DFT results

PBEsol run on Ti4Ga3Al [#47] finished: lattice constant a = 2.782 Å, lattice parameter b = 5.548 Å, lattice parameter c = 7.903 Å, ρ_calc = 5.821 g/cm³, mean nearest-neighbor separation = 2.768 Å
PBEsol run on Li2MgMn3O8 [#166], uniaxially strained by +2.4% along [0001] finished: lattice constant a = 5.685 Å, lattice parameter c = 14.85 Å, ρ_calc = 3.966 g/cm³, mean nearest-neighbor separation = 1.912 Å, shortest bond length from Mn to its first coordination sphere = 1.892 Å, longest center-to-vertex distance in the Mn coordination polyhedron = 1.932 Å
r2SCAN run on AgIn [#12], +3% (001) biaxial strain finished: lattice constant a = 5.137 Å, lattice parameter b = 3.798 Å, lattice parameter c = 4.747 Å, ρ_calc = 8.494 g/cm³, mean nearest-neighbor separation = 2.841 Å, shortest bond length from In to its first coordination sphere = 2.841 Å
PBEsol run on Nb4CP3 [Pmmm] finished: lattice constant a = 3.393 Å, lattice parameter b = 4.898 Å, lattice parameter c = 7.103 Å, ρ_calc = 6.704 g/cm³, mean nearest-neighbor separation = 2.363 Å, shortest bond length from C to its first coordination sphere = 2.218 Å
r2SCAN run on Hf2ZrCN [#160] finished: lattice constant a = 3.274 Å, lattice parameter c = 23.77 Å, ρ_calc = 10.70 g/cm³, mean nearest-neighbor separation = 2.235 Å
PBEsol run on hcp Os finished: lattice constant a = 2.729 Å, lattice parameter c = 4.311 Å, ρ_calc = 22.72 g/cm³, mean nearest-neighbor separation = 2.670 Å, shortest bond length from Os to its first coordination sphere = 2.670 Å, longest center-to-vertex distance in the Os coordination polyhedron = 2.729 Å; vs expt.: a = 2.73, c = 4.31 Å (hcp, 298 K), density = 22.59 g/cm³ (hcp, 298 K)
PBEsol run on NbZrSi2O8 [#119], uniaxially strained by +2.4% along [001] finished: lattice constant a = 6.545 Å, lattice parameter c = 6.060 Å, ρ_calc = 4.712 g/cm³, mean nearest-neighbor separation = 1.717 Å, shortest bond length from Zr to its first coordination sphere = 2.122 Å, longest center-to-vertex distance in the Zr coordination polyhedron = 2.275 Å
PBE run on Sr2TiIrS6 [#87], at 1.5 GPa finished: lattice constant a = 6.255 Å, lattice parameter c = 10.49 Å, ρ_calc = 4.918 g/cm³, mean nearest-neighbor separation = 2.499 Å, shortest bond length from Ir to its first coordination sphere = 2.349 Å, longest center-to-vertex distance in the Ir coordination polyhedron = 2.508 Å
PBE run on NbV2In [#40], +0.75% (001) biaxial strain finished: lattice constant a = 5.110 Å, lattice parameter b = 6.914 Å, lattice parameter c = 7.616 Å, ρ_calc = 7.642 g/cm³, mean nearest-neighbor separation = 2.630 Å, shortest bond length from Nb to its first coordination sphere = 2.589 Å
PBE run on Zn2SSe [#160] finished: lattice constant a = 3.947 Å, lattice parameter c = 19.36 Å, ρ_calc = 4.611 g/cm³, mean nearest-neighbor separation = 2.387 Å, shortest bond length from Zn to its first coordination sphere = 2.353 Å, longest center-to-vertex distance in the Zn coordination polyhedron = 2.479 Å
PBE run on Pb2SnHfO6 [#160], uniaxially strained by -3% along [11-20] finished: lattice constant a = 5.863 Å, lattice parameter c = 14.70 Å, ρ_calc = 9.389 g/cm³, mean nearest-neighbor separation = 2.130 Å, shortest bond length from O to its first coordination sphere = 2.025 Å, longest center-to-vertex distance in the O coordination polyhedron = 2.165 Å
LDA run on PtNi3GeSi3 [#6] finished: lattice constant a = 5.236 Å, lattice parameter b = 3.414 Å, lattice parameter c = 5.696 Å, ρ_calc = 8.612 g/cm³, mean nearest-neighbor separation = 2.301 Å, angle β between the conventional lattice vectors a and c = 90.38 degrees
PBEsol run on In4PAs3 [#160], at 4 GPa finished: lattice constant a = 4.187 Å, lattice parameter c = 40.97 Å, ρ_calc = 5.728 g/cm³, mean nearest-neighbor separation = 2.551 Å, shortest bond length from In to its first coordination sphere = 2.504 Å, longest center-to-vertex distance in the In coordination polyhedron = 2.585 Å
r2SCAN run on Hf2Zr3CN4 [R-3m], -0.5% biaxial strain in the (0001) plane finished: lattice constant a = 3.225 Å, lattice parameter c = 39.84 Å, ρ_calc = 9.699 g/cm³, mean nearest-neighbor separation = 2.281 Å, shortest bond length from N to its first coordination sphere = 2.278 Å, longest center-to-vertex distance in the N coordination polyhedron = 2.302 Å
PBEsol run on Zn5SSe3Te [Imm2], +3% biaxial strain in the (001) plane finished: lattice constant a = 4.139 Å, lattice parameter b = 4.140 Å, lattice parameter c = 27.17 Å, ρ_calc = 5.160 g/cm³, mean nearest-neighbor separation = 2.457 Å, shortest bond length from Se to its first coordination sphere = 2.464 Å
PBE run on MgAl2HfO6 [#123], at 6 GPa finished: lattice constant a = 3.591 Å, lattice parameter c = 7.300 Å, ρ_calc = 6.221 g/cm³, mean nearest-neighbor separation = 1.946 Å, average distance from the Mg site to its 12 nearest neighbors = 2.648 Å
PBE run on In3GaTe4 [#97], at 0.5 GPa finished: lattice constant a = 8.374 Å, lattice parameter c = 7.138 Å, ρ_calc = 6.134 g/cm³, mean nearest-neighbor separation = 3.019 Å
LDA run on TaAs [#109], -1.5% (001) biaxial strain finished: lattice constant a = 3.358 Å, lattice parameter c = 11.74 Å, ρ_calc = 12.84 g/cm³, mean nearest-neighbor separation = 2.570 Å, shortest bond length from Ta to its first coordination sphere = 2.570 Å, longest center-to-vertex distance in the Ta coordination polyhedron = 2.574 Å; vs expt.: unstrained TaAs (tetragonal NbAs-type, I41md): a = 3.437, c = 11.646 Å (300 K, powder XRD)
PBEsol run on Al3PAs2 [#156], +1.2% (0001) biaxial strain finished: lattice constant a = 4.015 Å, lattice parameter c = 9.654 Å, ρ_calc = 3.226 g/cm³, mean nearest-neighbor separation = 2.425 Å, shortest bond length from As to its first coordination sphere = 2.458 Å, longest center-to-vertex distance in the As coordination polyhedron = 2.460 Å
PBE run on TiNiAl2 [#139], uniaxially strained by +3% along [001] finished: lattice constant a = 4.259 Å, lattice parameter c = 6.273 Å, ρ_calc = 4.686 g/cm³, mean nearest-neighbor separation = 2.645 Å, shortest bond length from Ti to its first coordination sphere = 2.645 Å, longest center-to-vertex distance in the Ti coordination polyhedron = 2.645 Å
PBEsol run on HfTiGe2 [#51] finished: lattice constant a = 7.549 Å, lattice parameter b = 3.790 Å, lattice parameter c = 4.727 Å, ρ_calc = 9.127 g/cm³, mean nearest-neighbor separation = 2.676 Å, shortest bond length from Ti to its first coordination sphere = 2.676 Å
PBE+U run on GdMoRe3Si2 [#58] finished: lattice constant a = 7.176 Å, lattice parameter b = 15.64 Å, lattice parameter c = 4.232 Å
PBEsol run on Ba3ZrTi2O9 [#99] finished: lattice constant a = 4.059 Å, lattice parameter c = 12.14 Å, ρ_calc = 6.168 g/cm³, mean nearest-neighbor separation = 2.151 Å
PBE run on MgCdZn2O4 [#156], +0.75% (11-20) biaxial strain finished: lattice constant a = 3.364 Å, lattice parameter c = 11.07 Å, ρ_calc = 5.111 g/cm³, mean nearest-neighbor separation = 2.019 Å, shortest bond length from O to its first coordination sphere = 1.983 Å, longest center-to-vertex distance in the O coordination polyhedron = 2.248 Å
PBE+D3(BJ) run on GeMoN2F4 [#38] finished: lattice constant a = 5.841 Å, lattice parameter b = 8.179 Å, lattice parameter c = 5.020 Å, ρ_calc = 3.775 g/cm³, mean nearest-neighbor separation = 1.771 Å
PBE run on CdGeAs2 [#38], +2% (001) biaxial strain finished: lattice constant a = 8.652 Å, lattice parameter b = 8.554 Å, lattice parameter c = 11.78 Å, ρ_calc = 5.102 g/cm³, mean nearest-neighbor separation = 2.528 Å, shortest bond length from Ge to its first coordination sphere = 2.472 Å; vs expt.: unstrained CdGeAs2 (chalcopyrite, I-42d): density = 5.6 g/cm³ (298 K, crystalline)
r2SCAN run on Ba6SiGeO10 [#121], +1% (110) biaxial strain finished: lattice constant a = 7.310 Å, lattice parameter c = 11.57 Å, ρ_calc = 5.826 g/cm³, mean nearest-neighbor separation = 2.140 Å, shortest bond length from Si to its first coordination sphere = 1.649 Å, longest center-to-vertex distance in the Si coordination polyhedron = 1.650 Å
PBEsol run on LiFeS2O8 [#12], -0.75% (100) biaxial strain finished: lattice constant a = 7.952 Å, lattice parameter b = 5.167 Å, lattice parameter c = 6.647 Å, ρ_calc = 3.104 g/cm³, mean nearest-neighbor separation = 1.559 Å, shortest bond length from S to its first coordination sphere = 1.445 Å
PBEsol run on half-Heusler TiCoAs finished: lattice constant a = 5.538 Å, ρ_calc = 7.107 g/cm³, mean nearest-neighbor separation = 2.398 Å, shortest bond length from Co to its first coordination sphere = 2.398 Å, longest center-to-vertex distance in the Co coordination polyhedron = 2.398 Å
PBEsol run on TiCoNiSi6 [#156], uniaxially strained by -2% along [1-100] finished: lattice constant a = 3.616 Å, lattice parameter c = 10.77 Å, ρ_calc = 4.479 g/cm³, mean nearest-neighbor separation = 2.312 Å, shortest bond length from Ti to its first coordination sphere = 2.575 Å, longest center-to-vertex distance in the Ti coordination polyhedron = 2.832 Å
PBEsol run on Ag2CuSn [#31], +1.6% (100) biaxial strain finished: lattice constant a = 4.520 Å, lattice parameter b = 5.056 Å, lattice parameter c = 5.952 Å, ρ_calc = 9.719 g/cm³, mean nearest-neighbor separation = 2.800 Å, shortest bond length from Cu to its first coordination sphere = 2.791 Å
PBE+D3(BJ) run on AuVO2 [#166], FM ordering finished: lattice constant a = 2.809 Å, lattice parameter c = 23.50 Å, ρ_calc = 8.683 g/cm³, mean nearest-neighbor separation = 2.148 Å